Simulation summary

ordered AgIn$_{0.5}$Ga$_{0.5}$S$_2$ (space group I-42m, No. 121) by PBEsol -> bulk modulus 68 GPa
tetragonal Mn$_3$Ga by PBEsol (remark: not the ground state) -> atomic volume 11.7 Å^3/atom
Mn5CuGe2 (space group Amm2), -2% uniaxial strain along [010] by r2SCAN -> distance from Ge to its farthest first-shell neighbor 2.739 Å, mean transverse normal strain 0.727 %
Pt$_4$SnS$_6$Se$_4$ (space group P3m1, No. 156), external pressure of 0.5 GPa by HSE06 -> theoretical bandgap 0.67 eV
PdAgZnTl (space group F-43m, No. 216) by mBEEF -> atomic volume 17.5 Å^3/atom
CrNi$_6$As (space group P4/mmm, No. 123) by MVS -> highest spin magnetic moment among all atomic sites 2.934 Bohr magnetons
BeSe (space group P63/mmc), at 8 GPa by r2SCAN -> conduction-band effective mass 0.39 m_0
V3S2Se4 (space group P3m1) by r2SCAN -> DOS within ~0.2 eV of E$_F$ 0.122 states/eV per atom, spin polarisation near the Fermi level -17.01 %, highest spin magnetic moment among all atomic sites 1.030 Bohr magnetons
BaMgF4 (space group Cmcm), +1% uniaxial strain along [010] by r2SCAN -> strain energy 0.105 meV per atom, axial stress under uniaxial loading (tensile positive) 0.763 GPa
ZrMnZn$_3$Hg (space group R3m, No. 160), +0.8% strain applied along the [0001] axis by r2SCAN (remark: doubtful) -> atomic volume 16.8 Å^3/atom
Co$_3$NiAl$_6$ (space group Amm2, No. 38) by HSE06 -> DOS within ~0.2 eV of E$_F$ 0.111 states/eV per atom, spin polarisation near the Fermi level 54.47 %, highest spin magnetic moment among all atomic sites 1.407 Bohr magnetons
GeCl3 (space group R-3), at 4 GPa by PBEsol0 -> lowest photon energy hν with α ≥ 10 μm⁻¹ 5.723 eV, extinction coefficient k at 589 nm 0.000
V$_2$AlN (space group P6$_3$/mmc, No. 194) by r2SCAN+rVV10 -> theoretical bandgap 0.00 eV
RbAuI4O12 (space group C2) by LAK -> theoretical bandgap 2.81 eV; vs experiment: band gap = 2.5 eV
Cd$_5$BeSSe$_5$ (space group P3m1, No. 156) by r2SCAN -> heat of formation -0.70 eV atom⁻¹
IF$_5$ (space group Cmc2$_1$, No. 36), (001) biaxial strain, ε = +3% by rev-vdW-DF2 -> theoretical direct gap E$_g$,dir 4.256 eV
Ga$_2$AlN$_2$As (space group P3m1, No. 156) by PBEsol -> heat of formation -0.40 eV atom⁻¹
NaTaI₆ (space group C2/m, monoclinic), (010) in-plane biaxial strain of -1% by LDA -> theoretical direct gap E$_g$,dir 1.005 eV
Hf$_6$PbAs$_2$ (space group P3, No. 143) by MACE-MPA-0 (machine-learned potential) -> c$_{44}$ 85.14 GPa, isotropic Poisson ratio (VRH) 0.319, isotropic aggregate V$_P$ 4.037 km s⁻¹, polycrystalline transverse sound velocity 2.080 km s⁻¹, elastic Debye temperature θ$_D$ 254.2 K
ordered NbW$_{0.25}$Mo$_{0.75}$ (space group I4/mmm, No. 139), I4/mmm ordering, 42% unlike pairs by PET-MAD-S 1.6 (machine-learned potential) -> total energy with respect to the P4/mmm-ordered phase 4.259 meV per atom
H$_6$SeSBr$_2$ (space group R3m, No. 160) by HSE06+D3 -> atomic volume 16.5 Å^3/atom
PrPtPdIn (space group P6$_3$mc, No. 186) by MS-PBEl (remark: doubtful: it includes the strain energy of another functional's geometry) -> heat of formation -0.93 eV atom⁻¹
LuOH (space group F-43m) by PBEsol -> atomic volume 11.2 Å^3/atom
Mn$_2$AlAu (space group P4/mmm, No. 123) by RPA@PBEsol (remark: doubtful: it includes the strain energy of another functional's geometry) -> heat of formation -0.21 eV atom⁻¹